1. Ga3As2Sb (Cm, monoclinic): DFT-HSE06 calculated smallest valence-to-conduction band gap at the same k-point 0.732 eV
2. InB2N3 (Fmm2, orthorhombic): HSE06@PBE calculated smallest valence-to-conduction band gap at the same k-point 4.228 eV
3. Zn2SnGeO6 (R3, rhombohedral), at 16 GPa: DFT-PBE calculated smallest valence-to-conduction band gap at the same k-point 2.260 eV
4. ZrTiO4 (F-43m, cubic): DFT-r2SCAN calculated smallest valence-to-conduction band gap at the same k-point 4.498 eV [lab value: ZrTiO4 (alloy, Pbcn): band gap 3.65 eV (diffuse reflectance at room temperature)]
5. Pb2STe (R-3m, rhombohedral), -0.5% (11-20) biaxial strain: optB88-vdW calculated smallest valence-to-conduction band gap at the same k-point 0.720 eV
6. In4HfZrSi2O14 (Cm, monoclinic), using the Y4HfZrSi2O14 cell parameters: DFT (LDA) calculated smallest valence-to-conduction band gap at the same k-point 2.527 eV
7. Ge5SiN8 (I-4), +2.25% shear strain between [100] and [001]: HSE06@PBE calculated smallest valence-to-conduction band gap at the same k-point 3.388 eV
8. Al4SbAs3 (P-43m, cubic), +1.5% [001] uniaxial strain: DFT-PBEsol calculated smallest valence-to-conduction band gap at the same k-point 0.682 eV
9. SrCaCd4As4 (C2/m, monoclinic): BLYP calculated smallest valence-to-conduction band gap at the same k-point 0.286 eV
10. InGaS2 (P-6m2, hexagonal): DFT-HSE06 calculated smallest valence-to-conduction band gap at the same k-point 1.950 eV
11. TlAlO2 (Fd-3m, cubic), using the CsAlO2 cell parameters: DFT (LDA) calculated smallest valence-to-conduction band gap at the same k-point 2.305 eV
12. HfZrCl8 (P2, monoclinic), +2% (100) biaxial strain: PBE+D3(BJ) calculated smallest valence-to-conduction band gap at the same k-point 3.612 eV
13. ZrGeO4 (R-3m, rhombohedral): GLLB-SC calculated smallest valence-to-conduction band gap at the same k-point 8.455 eV
14. GaSc4Al2N7 (I4mm, tetragonal): LAK calculated smallest valence-to-conduction band gap at the same k-point 0.951 eV
15. Sn4S5Se3 (Cm, monoclinic), -3% (001) biaxial strain: DFT-PBEsol calculated smallest valence-to-conduction band gap at the same k-point 0.361 eV [lab value: unstrained SnS1.25Se0.75 (alloy, P-3m1): optical gap 1.71 eV (300 K, piezoreflectance)]
16. antifluorite Rb2Se, at 4 GPa: SCAN calculated smallest valence-to-conduction band gap at the same k-point 3.042 eV
17. InScZnO4 (R3m, rhombohedral), -0.8% (11-20) biaxial strain: DFT-PBE calculated smallest valence-to-conduction band gap at the same k-point 1.858 eV
18. Sn2Ge2SSe2Te (Pm), at 1.5 GPa: DFT (LDA) calculated smallest valence-to-conduction band gap at the same k-point 0.305 eV
19. beta-Sn3N4 (P63/m): DFT-HSE06 calculated smallest valence-to-conduction band gap at the same k-point 1.427 eV [lab value: Sn3N4 (γ, spinel, Fd-3m): band gap 1.55 eV]
20. HfSiC2 (P63mc, hexagonal), using the TiSiC2 cell parameters: DFT-PBE calculated smallest valence-to-conduction band gap at the same k-point 0.833 eV
21. Ba3HfSn2O9 (P4/mmm, tetragonal), +1% axial strain along [110] at fixed cross-section: DFT (LDA) calculated smallest valence-to-conduction band gap at the same k-point 1.488 eV
22. InS (P63/mmc, hexagonal), starting from the P63/mmc structure: GW (G0W0 from PBE) calculated smallest valence-to-conduction band gap at the same k-point 1.518 eV [lab value: InS (orthorhombic, Pnnm): smallest direct gap 2.58 eV (single crystal, 10 K, optical absorption)]
23. rock-salt NaF, -0.75% (111) biaxial strain: DFT-PBE calculated smallest valence-to-conduction band gap at the same k-point 6.179 eV [lab value: unstrained NaF (NaCl structure, Fm-3m): band gap 11.6 eV]
24. Al2AsSb (R3m), +2% biaxial strain in the (11-20) plane, other dimensions held: PBEsol+D3(BJ) calculated smallest valence-to-conduction band gap at the same k-point 0.355 eV
25. trigonal Se (P3121, trigonal): GW (G0W0 from PBE) calculated smallest valence-to-conduction band gap at the same k-point 1.878 eV [lab value: smallest direct gap 1.95 eV (at an unstated temperature)]
26. PbCaZrTiO6 (F-43m, cubic): DFT-r2SCAN calculated smallest valence-to-conduction band gap at the same k-point 2.918 eV
27. Hg11Ga4P4Cl16 (C2/m), +2% uniaxial strain along [001], other dimensions held: r²SCAN+D4 calculated smallest valence-to-conduction band gap at the same k-point 2.620 eV
28. ZnV2O6 (C2, monoclinic), +2.25% (001) biaxial strain: DFT-r2SCAN calculated smallest valence-to-conduction band gap at the same k-point 2.859 eV [lab value: unstrained ZnV2O6 (C2/m): smallest direct gap 2.6 eV (powder, diffuse reflectance)]
29. WTe2, sheet: HSE03 calculated smallest valence-to-conduction band gap at the same k-point 1.353 eV
30. SrTiO3 (Amm2, orthorhombic): DFT-PBEsol calculated smallest valence-to-conduction band gap at the same k-point 2.268 eV [lab value: SrTiO3 (cubic perovskite): smallest direct gap 3.75 eV (Γ-Γ)]
31. Si2N2O (Cmc21), +1.5% biaxial strain in the (010) plane: DFT-HSE06 calculated smallest valence-to-conduction band gap at the same k-point 6.169 eV
32. ilmenite-type ZnSnO3: DFT-r2SCAN calculated smallest valence-to-conduction band gap at the same k-point 2.273 eV [lab value: optical gap 3.7 eV (at an unstated temperature, by optical absorption)]